* Co2PdNb4Se12 (space group C2/m), (40-3) surface plane, nonmagnetic calculation: r2SCAN+rVV10 surface formation energy 0.28 J m⁻²
* Ge2As2Te5 (space group P-3m1), (0001) surface plane: r2SCAN+rVV10 VBM depth below vacuum 4.88 eV
* MnPt11Ge24 (space group P2/m): PBEsol net spin moment 0.00 μB per atom
* Rb2Sn2O3 (space group R-3m): G0W0@r2SCAN (with r2SCAN's spin-orbit coupling added) computed smallest direct gap from G0W0 with spin-orbit coupling 2.36 eV, computed G0W0+SOC direct–fundamental gap difference 0.00 eV
* UPtSi (space group C2/m): r2SCAN K_0 127 GPa
* Cd2PbAs4 (space group Pnma): HSE06 computed band-gap energy 0.11 eV
* InSb3O6 (space group R-3): r2SCAN+rVV10 G 29 GPa, Young modulus 76 GPa
* Cu2Nb8O21 (space group C2/m), (010) surface plane: r2SCAN (remark: may be polar) surface formation energy 0.81 J m⁻²
* Ag2BeSnTe4 (space group I-42m), (001) surface plane: r2SCAN surface formation energy 0.29 J m⁻²
* Bi6MoO12 (space group R-3): r2SCAN mass density 8.76 g cm⁻³, energy relative to competing phases 30 meV atom⁻¹, cohesion energy 4.26 eV atom⁻¹
* Sc6Pt5Ga (space group Cmmm): r2SCAN K_0 132 GPa
* Bi7RhSb24S48 (space group Cm): HSE06 computed band-gap energy 1.41 eV
* Fe5CoGa6 (space group P2/m), double counting: fixed, kelvin: 600: r2SCAN+DMFT at 600 K with a fixed double counting magnetic-ion character at the poorer band edge in DMFT, set to 0 if gapless or if a wide band determines the gap 0.00 %
* BaSnO3 (space group C2/c), (10-1) surface plane: band alignment (HSE06, as a correction to r2SCAN) (remark: about 1.1 eV more on a face of like energy) barrier height for electron injection from GaN (HSE06) -0.46 eV
* SmPd3S4 (space group Pm-3n), (211) surface plane: r2SCAN ΔE_ads of undissociated CH4 at the r²SCAN level -0.29 eV
* MnCo (space group Pm-3m): r2SCAN+rVV10 heat of formation -0.13 eV atom⁻¹
* cattierite (CoS2): r2SCAN mean atomic volume 14.1 Å³ per atom [experimental value: volume = 14.16 Å³/atom (295 K, diffraction)]
* FeZn7 (space group Fm-3m): r2SCAN K_0 102 GPa
* Ti5AgSn3 (space group P63/mcm): r2SCAN+rVV10 mean atomic volume 18.3 Å³ per atom
* ZrNbW (space group Imma): r2SCAN mass density 10.56 g cm⁻³, energy relative to competing phases 37 meV atom⁻¹, cohesion energy 6.73 eV atom⁻¹, DOS at E_F 1.01 per eV per atom
* Ag8Ta(BC4N4)7(CN)4 (space group R3): HSE06 computed band-gap energy 2.40 eV
* La2IrCu3 (space group R-3m): r2SCAN G 20 GPa, Young modulus 58 GPa
* HgAs (space group P-3m1): r2SCAN+D4 G 12 GPa, Young modulus 30 GPa
* Ba3Y2O6 (space group I4/mmm): r2SCAN (remark: or more) largest principal value of the conduction-band effective mass tensor 50 mₑ, largest principal effective mass of holes 50 mₑ
* NiRhGe2 (space group P21/m): r2SCAN G 67 GPa, Young modulus 177 GPa
* perovskite YCrO3: HSE06 maximum on-site magnetic moment 2.40 μB, magnetization 0.00 T, lowest energy among non-FM spin configurations, referenced to FM -28 meV per magnetic atom [experimental value: ordered moment = 2.96 μB (for Cr, 4.2 K)]
* Cd2AlSbTe2 (space group P3m1): r2SCAN+rVV10 net spin moment 0.00 μB per atom
* TaBe3 (space group R-3m): LDA K_0 179 GPa
* Sc3ZrSi8 (space group Pmm2): r2SCAN net spin moment 0.00 μB per atom
* SrGa2Te4 (space group Cccm), (011) surface: r2SCAN surface formation energy 0.21 J m⁻²
* Sr2Bi2Se5 (space group P-3m1): r2SCAN+rVV10 G 23 GPa, Young modulus 58 GPa
* Ca2SnO4 (space group Pbam), Sn-site Sc: the study of a defect (r2SCAN, against HSE06's band edges, with one trapped carrier's self-interaction removed) defect formation energy at mid-gap under the most favorable growth conditions 0.49 eV